First-principles data

* Ca₂RhH₇ [R-3m, rhombohedral]: DFT-HSE06 computed direct gap E_g^dir 4.14 eV
* YOBr [R-3m, rhombohedral], temperature: 300: Boltzmann equation in PET-MAD, on a structure that the potential relaxed and DFT didn't isotropic average of the lattice thermal conductivity κ_l at 300 K from MLP-based BTE calculations 10.11 W/(m·K), mean phonon thermal conductivity κ_ph at 300 K for isotopically pure material (Boltzmann transport, machine-learned force field) 10.21 W/(m·K), mean ratio of phonon linewidth to phonon frequency at 300 K from the Boltzmann equation with MLIP force constants 1.4 %, relative coherence contribution to the lattice thermal conductivity at 300 K (BTE, machine-learned potential) 1 %, four-phonon scattering fraction for heat-carrying phonons at 300 K (BTE, MLIP) 6 %, MFP below which phonons contribute 50% of κ_lat at 300 K (ML potential, BTE) 59.9 nm
* ScSbCl6 [R3]: r²SCAN+rVV10 mass per unit volume 2.87 g cm⁻³, decomposition energy ΔE_d (compound minus competing phases) 39 meV per atom, energy of cohesion 3.63 eV/atom
* CuInTe₂ [I-42d, tetragonal]: r²SCAN+rVV10 mass per unit volume 6.04 g cm⁻³, decomposition energy ΔE_d (compound minus competing phases) -27 meV per atom, energy of cohesion 3.28 eV/atom; vs observed: density = 6.1 g/cm³ (chalcopyrite), cohesive energy = 2.78 eV per atom (heat of atomization)
* Hf2MoB2 [Cmmm]: anisotropic Eliashberg theory in PBEsol anisotropic Eliashberg T_c 0.6 K
* K₂NaP [Cmcm, orthorhombic]: DFT-HSE06 net spin moment 0.0 Bohr magnetons per atom
* Sr₃PbS₄ [I4/mmm, tetragonal]: DFT-r2SCAN (remark: or more) m_h* along the heaviest direction 50 mₑ
* VAs [Cmcm, orthorhombic]: DFT-r2SCAN mass per unit volume 6.38 g cm⁻³, decomposition energy ΔE_d (compound minus competing phases) -101 meV per atom, energy of cohesion 4.43 eV/atom, D(E_F) 0.29 per eV per atom; vs observed: VAs (Pnma): density = 6.28 g/cm³
* RbI₃ [Pnma, orthorhombic]: r²SCAN+rVV10 net spin moment 0.0 Bohr magnetons per atom
* Ga(NH₃)F₂ [P1, triclinic]: r²SCAN+D4 mean atomic volume 11 Å³ per atom
* CsNaZrF₆ [F-43m, cubic], temperature: 300: Boltzmann equation in r²SCAN Tr(κ_L)/3 (r2SCAN, T = 300 K) 0.99 W/(m·K)
* Bi₂AlSe₂BrCl₄ [P-1, triclinic]: r²SCAN+rVV10 mean atomic volume 28 Å³ per atom; vs observed: volume = 28.38 Å³/atom (293 K, diffraction)
* ZnSc2S4 [Fd-3m]: DD-r²SCANH with spin-orbit coupling offset of the lowest direct gap above the band gap computed with DD-r²SCANH 0.00 eV
* tetragonal HfF₄: DFT-r2SCAN mass per unit volume 7.11 g cm⁻³, decomposition energy ΔE_d (compound minus competing phases) -404 meV per atom, energy of cohesion 6.05 eV/atom; vs observed: HfF4 (C2/c): cohesive energy = 5.97 eV per atom (heats of formation); HfF4 (monoclinic, C2/c): density = 7.13 g/cm³
* BaMg2Se3 [Immm]: r²SCAN+rVV10 net spin moment 0.0 Bohr magnetons per atom
* Al4SiS4 [I-4]: r²SCAN+rVV10 E_f -0.9 eV/atom
* AgCd₂IO₆ [R3, rhombohedral]: a switching path (energies and Berry phases in r²SCAN) theoretical polarization switching field 22.5 MV/cm
* Ti₂Au₂Cd₅ [I4/mmm, tetragonal]: PBE, from the Fermi surface ⟨ω_p⟩ 5.05 eV
* PbSn₂GeS₄ [Pmc2₁, orthorhombic]: DFT-r2SCAN conduction-band density of states effective mass 0.79 mₑ, effective electron mass m_n* in the direction of lowest mass 0.34 mₑ, effective electron mass m_n* in the direction of largest mass 0.60 mₑ, interband spacing to the next-higher band at the electron band edge 0.38 eV, DOS effective mass m_d* for holes 0.74 mₑ, effective hole mass m_h* along the direction of smallest mass 0.52 mₑ
* ZnSbAs [Pna21]: DFT-r2SCAN net spin moment 0.0 Bohr magnetons per atom
* Y₂ScIr₅Si₂ [P4/mbm, tetragonal]: DFT-r2SCAN mean atomic volume 17 Å³ per atom
* PdPb₂ [I4/mcm, tetragonal]: DFT-r2SCAN mean atomic volume 24 Å³ per atom; vs observed: volume = 22.95 Å³/atom (diffraction)
* Rb₄ZnSb₂ [R-3m, rhombohedral], element: Zn: r²SCAN+rVV10 electric field gradient V_zz at the Zn site -14.17 10²¹ V/m², asymmetry parameter of the electric field gradient at the zinc site 0.00, ⁶⁷Zn QCC 41.79 MHz, highest nuclear quadrupole resonance frequency for ⁶⁷Zn 12.54 MHz
* zinc-blende ZnS [F-43m]: r²SCAN, averaged at 300 K average effective mass of holes 0.77 mₑ; vs observed: hole mass = 0.59 m_e (zincblende, 300 K)
* ThRh₃B [Pm-3m, cubic]: DFT-PBEsol electrical resistivity of a square nanowire 8 nm wide at 300 K 95.2 micro-ohm cm
* SrLa₄Ti₄O₁₅ [P3c1, trigonal]: DFT-r2SCAN (remark: without LO-TO splitting) highest optical phonon frequency at Γ 789 cm^-1
* UO₂(SO₃) [P2₁/m, monoclinic]: DFT-r2SCAN mean atomic volume 16 Å³ per atom
* PbClF [Pnma, orthorhombic]: DFT-HSE06 electronic contribution to the dielectric constant 3.92, minimum optical vibrational frequency 30 cm^-1, highest phonon frequency 343 cm^-1
* Tc₂Al [I4/mmm, tetragonal]: DFT-PBEsol electron-phonon-coupling-weighted log-average phonon energy 22.7 meV, λ⟨ω²⟩ 233 meV²
* Rh₆TlAs₄ [P-6m2, hexagonal]: DFT-r2SCAN mass per unit volume 10.79 g cm⁻³, decomposition energy ΔE_d (compound minus competing phases) 66 meV per atom, energy of cohesion 4.62 eV/atom, D(E_F) 0.45 per eV per atom
* CaCl2 [P42/nmc]: DFT-HSE06 computed energy band gap 6.3 eV; vs observed: CaCl2 (Pnnm): band gap = 10.5 eV (single crystal, XPS and quantum yield)
* Chevrel phase LuMo₆S₈: r²SCAN, from the Fermi surface ⟨ω_p⟩ 1.51 eV